GGA-PBE predicts that Al$_5$YN$_6$ (C2/m) has a mean electron effective mass of 0.38 electron masses. MS2 gives V$_2$CsP$_2$ (I4/mmm) (on the lattice of CsMn2P2) a calculated band gap of 0.00 eV. GGA-PBE gives CsCl-type NiSi a density of states within about 0.2 eV of the Fermi level of 0.281 states/eV per atom and a mean Fermi velocity of 7.007 10⁵ m/s. optB86b-vdW gives Al$_3$Pt$_2$ (P$\bar{3}$m1) (-2.4% biaxial strain in the (0001) plane, other dimensions held) a density of states within about 0.2 eV of the Fermi level of 0.167 states/eV per atom, an energy relative to the unstrained cell of 22.27 meV/atom and a mean in-plane stress, positive in tension of -9.713 GPa. MACE-MPA-0 (machine-learned potential) predicts that ZnTe (P6$_4$22) (+1.5% biaxial strain in the (0001) plane) (remark: without LO-TO splitting) has a highest zone-center phonon frequency of 176 cm⁻¹. In the lab, unstrained ZnTe (zinc blende, F-43m) shows a highest zone-centre phonon of 177 cm⁻¹ (single crystal, 300 K, off-resonance Raman). LDA gives antifluorite PbMg$_2$ (+1.5% biaxial strain in the (001) plane) a calculated band gap of 0.00 eV. RPBE predicts that a sheet of Zr2S2SeTe has an electron affinity of 5.27 eV. RPBE predicts that Y$_2$O$_3$ (R$\bar{3}$c) (remark: doubtful: it includes the strain energy of another functional's geometry) has a formation energy of -3.37 eV per atom. In experiments on Y2O3 (Ia-3), the formation enthalpy is -1900 kJ/mol, or -3.9 eV/atom (298 K). GGA-PBEsol predicts that V$_2$Ti (Fd$\bar{3}$m) has a density of states within about 0.2 eV of the Fermi level of 2.585 states/eV per atom. RPBE predicts that Na$_2$PO$_8$Cl (P3) (-3% uniaxial strain along [0001]) (remark: doubtful: it relaxed to a cell whose proportions differ from the given one's by over 8%) has a volume of 24.3 Å³ per atom. r²SCAN gives SnCaO$_3$ (Amm2) a volume of 13.2 Å³ per atom. Experimentally, SnCaO3 (Pm-3m) has a volume of 10.97 Å³/atom (diffraction). GGA-PBEsol predicts that B$_4$N$_3$P (Cm) (+0.75% biaxial strain in the (001) plane) has a volume of 7.4 Å³ per atom. r²SCAN predicts that InScYN$_3$ (C2/m) has a hole mass (harmonic mean over directions) of 0.533 m_e. SCAN predicts that HgZnMgTe$_3$ (Imm2) (-1% biaxial strain in the (001) plane) has a hole mass (harmonic mean over directions) of 0.199 m_e. HSE gives wurtzite InAs (-3% biaxial strain in the (0001) plane, other dimensions held) a calculated band gap of 0.72 eV. As measured, InAs (wurtzite, P63mc) has a band gap of 0.44 eV (nanostructure, 300 K, polarized photocurrent spectroscopy). SCAN predicts that Co$_2$Ge (Pnma) has a density of states within about 0.4 eV of the Fermi level of 0.658 states/eV per atom, a spin polarisation near the Fermi level of -36.40 % and a largest spin moment on one atom of 1.143 μB.